Calculated properties

| compound | symmetry | measured | theory | volume [Å3/atom] |
|---|---|---|---|---|
| Li2CaSnS4 | Pmn2_1 | - | PBEsol | 23.2 |
| Na5Ca5Au2O4 | R-3m | - | r2SCAN | 21.2 |
| PtGeP | P2_1/c | - | r2SCAN | 17.0 |
| Cs2PdP2 | Cmcm | - | r2SCAN+rVV10 | 31.2 |
| ZrZnGa2 | P4/mmm | - | r2SCAN | 16.5 |
| NiPo | P63/mmc | - | r2SCAN | 20.2 |
| GeAsSe | Cmc21 | GeAsSe (Pnna): volume 24.94 Å³/atom (diffraction) | r2SCAN+D4 | 27.7 |
| Lu3NiGa3Ge2 | P-62m | - | r2SCAN | 18.1 |
| Na2PbCl6 | P-31m | - | r2SCAN+rVV10 | 25.5 |
| ordered Ba2Hg0.5Zn0.5As2 | I222 | - | r2SCAN+rVV10 | 31.5 |
| PtO2 | Pnnm | - | r2SCAN | 11.6 |
| α-Si3N4 | - | volume 10.49 Å³/atom (diffraction) | r2SCAN | 10.4 |